Simulation summary

- trigonal GaSiO3 (No. 162), +2.25% [0001]/[11-20] shear strain: DSH calculated direct band gap 6.976 eV
- tetragonal CdZnGeSe4 (No. 82), under uniaxial strain of +2.4% in the [100] direction: hybrid DFT (HSE06) calculated direct band gap 1.803 eV
- GaAl2BN4 (I-42m), -3% biaxial strain in the (001) plane, other dimensions held: r2SCANh calculated direct band gap 4.506 eV
- tetragonal ordered PtS0.5Se0.5 (No. 115), under uniaxial strain of -1% in the [110] direction: mBJ calculated direct band gap 0.596 eV
- orthorhombic SiO2 (No. 33): r2SCAN+D3(BJ) calculated direct band gap 6.438 eV; vs experiment: SiO2 (P42/mnm): optical gap 8.75 eV (single crystal, 290 K, optical absorption threshold)
- B4N3P (Pm): hybrid DFT (HSE06) calculated direct band gap 2.631 eV
- rhombohedral GaAl3BP5 (No. 160): DFT (PBEsol) calculated direct band gap 0.896 eV
- rhombohedral NaGeP (No. 160): hybrid DFT (HSE06) calculated direct band gap 2.204 eV